At the LDA level, cubic PbCd3S4 (Pm-3m, No. 221) shows a density of states within about 0.4 eV of the Fermi level of 0.135 states/eV per atom, a shear modulus (Hill average) of 36.71 GPa, a Young's modulus (Hill average) of 95.39 GPa, a highest zone-centre vibration of the computed cell of 233.4 cm⁻¹, a Poisson's ratio (Hill average) of 0.299 and a longitudinal speed of sound in a polycrystal of 4.360 km/s.
At the GGA-PBEsol level, Ruddlesden-Popper Sr2TiO4 (I4/mmm) (+1.2% shear strain between [110] and [001]) shows a static permittivity of 63.2. In the lab, unstrained Sr2TiO4 (tetragonal Ruddlesden-Popper n=1, I4/mmm) shows a static permittivity of 39.41 (ceramic, Hakki-Coleman dielectric resonator).
According to r²SCAN, Fe4HfSi3 (P4/mmm) (-1% biaxial strain in the (001) plane) (remark: without LO-TO splitting) has a top optical phonon of 454 cm-1.
According to LC-ωPBE, chalcopyrite AlCuSe2 (I-42d, No. 122) (remark: without LO-TO splitting) has a top optical phonon of 394 cm-1.
At the PBEsol+SOC level, cubic IrNbMoTi (F-43m, No. 216) (at the lattice parameters of TiTaNbIr) shows a theoretical band gap of 0.00 eV.
According to r²SCAN, tetragonal AlNi7 (I4/mmm, No. 139) ((100) biaxial strain, ε∥ = +1.5%, ε⊥ = 0) has a density of states within about 0.2 eV of the Fermi level of 0.950 states/eV per atom, a spin polarisation near the Fermi level of -58.76 %, a largest spin moment on one atom of 0.778 μB, an energy relative to the unstrained cell of 6.352 meV/atom and a mean in-plane stress, positive in tension of 6.178 GPa.
According to GGA-PBEsol, NbZrTa2Ge2 (I4mm) has an energy of formation of -0.54 eV/atom.
At the GLLB-SC level, rhombohedral S shows a theoretical smallest direct gap of 3.881 eV.
According to r²SCAN, rhombohedral Mg2STe (R3m, No. 160) ([1-100], [0001] shear strain component = +1.5%) has an energy relative to the unstrained cell of 0.254 meV/atom and a shear stress of 0.196 GPa.
At the rVV10 level, trigonal SnHf2S2Se4 (P3m1, No. 156) shows a lowest optical phonon at the zone centre (negative if imaginary) of 17.55 cm⁻¹.
According to MACE-MPA-0 (machine-learned potential), ZrRuNiGa (F-43m) has a bulk modulus of 173 GPa.
According to PET-OMat-S (machine-learned potential), tetragonal RuIrLa4Ca4 (I4/mmm, No. 139) (biaxially strained by -0.5% in the (001) plane) (remark: without LO-TO splitting) has a top optical phonon of 214 cm-1.
According to GGA-PBEsol, Hf2ZrCrN2 (Amm2) has a density of states within about 0.4 eV of the Fermi level of 0.613 states/eV per atom, a spin polarisation near the Fermi level of 4.51 %, a highest zone-centre vibration of the computed cell of 611.4 cm⁻¹ and a largest spin moment on one atom of 0.894 μB.
At the r²SCAN+SOC level, orthorhombic GaLa2Si (Pmc21, No. 26) shows a theoretical band gap of 0.00 eV.
At the OFR2 level, tetragonal TaRuO4 (I41md, No. 109) (remark: doubtful: it includes the strain energy of another functional's geometry) shows an energy of formation of -2.10 eV/atom.
At the r²SCAN level, hexagonal CaO (P63/mmc, No. 194) (biaxially strained by +0.75% in the (0001) plane) (remark: without LO-TO splitting) shows a top optical phonon of 529 cm-1. In the lab, unstrained CaO (Fm-3m) shows a highest zone-centre phonon of 311 cm⁻¹.
At the HISS+SOC level, tetragonal InLiNa2I4 (I4/mmm, No. 139) (remark: without LO-TO splitting) shows a top optical phonon of 256 cm-1.
At the GGA-PBEsol level, rhombohedral HgCaO2 (R-3m, No. 166) shows a bulk modulus of 75 GPa.
According to vdW-DF3-opt1, hexagonal CdKP (P63/mmc, No. 194) (remark: doubtful: the gap is so narrow that the bands may be inverted) has a hole mass (harmonic mean over directions) of 0.068 m_e.
At the r²SCAN+D4 level, Ca2CdZnSe4 (Amm2) shows a mean electron mass of 0.22 m_e.
According to DSH, PbZnSe2 (Cm) (on the lattice of CdZnSe2) has a theoretical smallest direct gap of 2.185 eV.
According to rVV10, trigonal Zr3S2Se4 (P3m1, No. 156) has a bulk modulus of 37 GPa.
At the HSE12s level, cubic V2RbCsAs4 (F-43m, No. 216) shows a volume of 35.3 Å³/atom.
According to GGA-PBEsol, CaHfNb2B8 (Immm) has a volume of 9.7 Å³/atom.
At the SevenNet-l3i5 (machine-learned potential) level, orthorhombic Mg4STeSe2 (Amm2, No. 38) shows an energy of formation of -1.17 eV/atom.
According to optB88-vdW, tetragonal Ti2Ba3S7 (I4/mmm, No. 139) has a density of states within about 0.4 eV of the Fermi level of 0.245 states/eV per atom.
According to r²SCAN, tetragonal Co2CaSi2 (I4/mmm, No. 139) has a density of states within about 0.2 eV of the Fermi level of 0.353 states/eV per atom.
At the r²SCAN level, monoclinic RhFe5 (C2/m, No. 12) shows a volume of 12.3 Å³/atom.
At the LDA level, rhombohedral AgK2Cs3Sb2 (R-3m, No. 166) (biaxially strained by -3% in the (0001) plane) shows an energy relative to the unstrained cell of 11.00 meV/atom and a mean in-plane stress, positive in tension of -1.623 GPa.
According to HSE, tetragonal Ni2AuW (I-4m2, No. 119) has a theoretical band gap of 0.00 eV.
At the GGA-PBEsol level, triclinic V2CuO6 (P-1, No. 2) (ε_[001] = +1%, uniaxial) shows a net moment of 0.11 μB/atom.
At the GGA-PBEsol level, hexagonal Cu2Ag3Zr3 (P-62m, No. 189) shows a density of states within about 0.2 eV of the Fermi level of 1.076 states/eV per atom, a shear modulus (Hill average) of 32.30 GPa, a Young's modulus (Hill average) of 88.97 GPa, an elastic constant C11 of 180.9 GPa, an elastic constant C12 of 89.46 GPa and an elastic constant C13 of 112.8 GPa.